DFT results

crystal & symmetry & case & functional & remark & result & observed \\
\hline
GaAl2AsSb2 & Imm2, #44 & at 4.5 GPa & r2SCAN & - & lowest ω_opt(Γ) (< 0 if imaginary) 63.07 cm^-1 & - \\
TiVSi2 & Immm, #71 & +1% uniaxial strain along [001] & PBEsol & - & average volume per atom 13.4 Å^3/atom & - \\
In4SbAs3 & P-43m, #215 & - & PET-OMat-S (machine-learned potential) & - & Vickers hardness HV from an empirical formula 3.477 GPa; longitudinal wave velocity of the polycrystalline aggregate 3.770 km s⁻¹; shear sound speed (polycrystalline) 2.077 km s⁻¹; elastic-constant Debye temperature TD 218.6 K & - \\
KBa6Sc & P-6m2, #187 & - & PET-MAD-S 1.6 (machine-learned potential) & - & E_f 0.27 eV per atom & - \\
AuC6 & P6/mmm, #191 & - & PBEsol & doubtful & lattice parameter c 5.427 Å & - \\
lanthanum scandate & P3m1, #156 & - & rSCAN & - & average volume per atom 13.8 Å^3/atom & LaScO3 (Pnma): volume 13.31 Å³/atom (diffraction) \\
MoRu2Al & Fm-3m, #225 & at 9 GPa & PBE & - & average volume per atom 13.9 Å^3/atom & - \\
PbSiGe2 & P3m1, #156 & - & MACE-MPA-0 (machine-learned potential) & - & G_Hill 19.96 GPa; E_Hill 53.18 GPa; C11 81.73 GPa; C12 40.46 GPa; C13 35.87 GPa; C33 86.65 GPa & - \\
Ga2AlSbAs2 & Cm, #8 & +2% biaxial strain in the (001) plane & PBEsol & - & direction-averaged hole mass mh (harmonic mean) 0.076 m0; strain energy Es 6.862 meV/atom; mean in-plane stress (negative in compression) 2.213 GPa & - \\
2H-copper aluminum oxide & - & -3.6% biaxial strain in the (0001) plane & PBE & - & strain energy Es 30.11 meV/atom; mean in-plane stress (negative in compression) -14.07 GPa & - \\
Ga8Se5S3 & P3m1, #156 & - & RPBE+D3 & - & average electron effective mass 0.16 m0 & - \\
HfGeTa2O8 & Pmm2, #25 & - & rVV10 & - & average volume per atom 11.9 Å^3/atom & - \\
GaAl2B3N6 & Cm & -3% uniaxial strain along [100] & PBEsol & - & average electron effective mass 0.60 m0 & - \\
zinc-blende cadmium telluride & - & - & PBE & - & average volume per atom 36.4 Å^3/atom & volume 34.01 Å³/atom (diffraction) \\
PdNiSi2 & P4mm, #99 & - & LDA & - & lowest ω_opt(Γ) (< 0 if imaginary) 153.2 cm^-1 & - \\
wurtzite indium antimonide & - & -0.8% uniaxial strain along [1-100] & SevenNet-0 (machine-learned potential) & - & strain energy Es 0.256 meV/atom; σ_uniaxial (tensile > 0) -0.279 GPa & - \\
alpha-alumina & - & at 15 GPa & PBEsol & - & average volume per atom 8.1 Å^3/atom & Al2O3 (R-3c) at ambient pressure: volume 8.50 Å³/atom (diffraction) \\
IrPdNi6Si8 & Pm, #6 & - & MACE-MPA-0 (machine-learned potential) & - & E_f -0.53 eV per atom & - \\
Au2CuSn3 & P63/mcm, #193 & +2% biaxial strain in the (0001) plane & PBEsol & - & average volume per atom 21.7 Å^3/atom & - \\
lutetium tantalate & P-4m2, #115 & at 4.5 GPa & PBE & - & average volume per atom 10.9 Å^3/atom & LuTaO4 (P2/c) at ambient pressure: volume 11.92 Å³/atom (diffraction) \\
In5P3As2 & R3m & -2.4% biaxial strain in the (0001) plane & PET-OMat-S (machine-learned potential) & - & average volume per atom 26.7 Å^3/atom & - \\
HfZrTi2Se8 & Pmm2, #25 & +2% biaxial strain in the (001) plane, other dimensions held & r2SCAN & doubtful: the average over energy may be far from the value at the Fermi level itself, and can even change the other way & density of states within about 0.4 eV of the Fermi energy 0.222 states/eV per atom & - \\
boron nitride & P-6m2, #187 & +2% biaxial strain in the (0001) plane, other dimensions held & GFN1-xTB (tight binding) & doubtful & average electron effective mass 1.58 m0 & - \\
Mg3CdZn2O6 & Cm & - & PBEsol & - & average electron effective mass 0.25 m0 & - \\
Sc2PbSnO6 & R3, #146 & +6.75% shear strain between [1-100] and [11-20] & PBEsol & doubtful & direction-averaged hole mass mh (harmonic mean) 1.978 m0 & - \\
cubic lanthanum cobaltite & Pm-3m, #221 & at 10 GPa & WC & doubtful & max. atomic spin moment ms 1.096 μ_B & - \\
MgNiO2 & C2/m, #12 & -0.75% biaxial strain in the (001) plane & PBE & doubtful & max. atomic spin moment ms 1.445 μ_B; strain energy Es 1.133 meV/atom; mean in-plane stress (negative in compression) -2.655 GPa & - \\
AuBiH4 & Cmmm, #65 & at 3 GPa & rev-vdW-DF2 & - & a-axis lattice constant 6.524 Å; lattice parameter b 7.199 Å; lattice parameter c 3.149 Å; ρ 9.207 g/cm^3; mean nearest-neighbour distance 1.861 Å; minimum first-shell distance around Au 1.720 Å & - \\
Sc4YAlN6 & C2/m & - & PBE & without LO-TO splitting & highest-frequency Γ mode without LO–TO splitting 673 cm^-1 & - \\
Cd2Zn4S3Te3 & Cm & +2% biaxial strain in the (001) plane & r2SCAN+D3(BJ)-ATM & - & average electron effective mass 0.14 m0 & - \\
TaNbCo6 & P4/mmm & -2% uniaxial strain along [100] & PBEsol & - & average volume per atom 11.4 Å^3/atom & - \\
ZrHfCN & P4/mmm, #123 & - & SevenNet-l3i5 (machine-learned potential) & without LO-TO splitting & highest-frequency Γ mode without LO–TO splitting 513 cm^-1 & - \\